compound & space group & case & method & remark & result & expt. \\
\hline
V2Cr3 & I4/mmm & -1% biaxial strain in the (110) plane & DFT-PBEsol & - & density of states within about 0.2 eV of the Fermi energy 0.626 states/eV per atom; energy difference ΔE with respect to the unstrained lattice 2.777 meV/atom; mean in-plane stress (negative in compression) -3.696 GPa & - \\
BaPdO3 & P6322 & - & DFT-r2SCAN & - & cell volume per atom 17.1 Å3/atom & - \\
tetragonal CaMgAu$_2$ & P4/mmm, tetragonal & - & PET-OMat-S (machine-learned potential) & - & elastic stiffness coefficient c$_{44}$ 26.43 GPa; VRH Poisson's ratio 0.341; longitudinal wave velocity of the polycrystalline aggregate 3.157 km/s; v$_t$ (polycrystal) 1.550 km/s; Θ$_D$ (elastic) 187.5 K & - \\
hexagonal TaCoGe & P6$_3$mc, hexagonal & - & HSE12s+SOC & - & cell volume per atom 14.1 Å3/atom & - \\
orthorhombic CaZr$_2$TeO$_8$ & Cmmm, orthorhombic & (001)-plane biaxial strain: +1.5% & HSEsol & - & minimum optical phonon frequency ω$_{min}$ at the Γ point (imaginary modes negative) 109.4 cm^-1 & - \\
NbIr3 & Pm-3m & - & DFT (LDA) & - & cell volume per atom 14.3 Å3/atom & volume 14.75 Å³/atom (diffraction) \\
monoclinic KNa$_2$PO$_3$S & Cm, monoclinic & (001)-plane biaxial strain: -0.5% & DFT-HSE06 & - & calculated E$_g$ (direct) 5.716 eV & - \\
orthorhombic CaCdCu$_4$O$_6$ & Pmm2, orthorhombic & - & DFT-r2SCAN & doubtful: two programs disagree under PBEsol & nearest-neighbor distance averaged over all atoms 1.932 Å; shortest Cu–neighbor distance in the first coordination shell 1.861 Å & - \\
Cu2Bi2O2SSe & P4mm & -2.4% uniaxial strain along [001] & MACE-MPA-0+D3(BJ) (machine-learned potential) & - & energy difference ΔE with respect to the unstrained lattice 2.089 meV/atom; σ (uniaxial, tension positive) -1.661 GPa & - \\
BeO2 & Pa-3 & +2% biaxial strain in the (001) plane & B1WC & - & calculated band gap 5.97 eV & - \\
rhombohedral Ti$_2$CGe & R3m, rhombohedral & - & DFT-r2SCAN & - & basal-plane ρ$_e$-ph at 300 K 14.38 μΩ cm; ρ$_{ph}$(300 K) along c 35.91 μΩ cm; electron-phonon coupling constant λ 0.359; mean free path of electrons at 300 K 7.235 nm & Ti2CGe (phase not stated): resistivity 30 μΩ cm (298 K, bulk sample, RRR 3.2) \\
Sn3SiO8 & P-4m2 & at 2.5 GPa & HSE06+BSE & - & n at 589 nm including e–h interaction 1.909 & - \\
Sn2GeSi5 & P-42m & - & DFT-HSE06 & - & compression modulus 76 GPa & - \\
Cs2SbOF5 & I4mm & - & DFT-PBEsol & - & elastic stiffness coefficient c$_{33}$ 20.23 GPa; elastic stiffness coefficient c$_{44}$ 5.34 GPa; VRH Poisson's ratio 0.331; longitudinal wave velocity of the polycrystalline aggregate 2.218 km/s; v$_t$ (polycrystal) 1.114 km/s; Θ$_D$ (elastic) 133.5 K & - \\
orthorhombic Mg$_3$SSe$_2$ & Immm, orthorhombic & (001)-plane biaxial strain: +2% & DFT-HSE06 & - & calculated band gap 2.82 eV & - \\
tetragonal Cd$_5$S$_3$Te$_2$ & I$\bar{4}$m2, tetragonal & uniaxial [001] strain of -0.75% & Stillinger-Weber (force field) & - & cell volume per atom 28.1 Å3/atom & - \\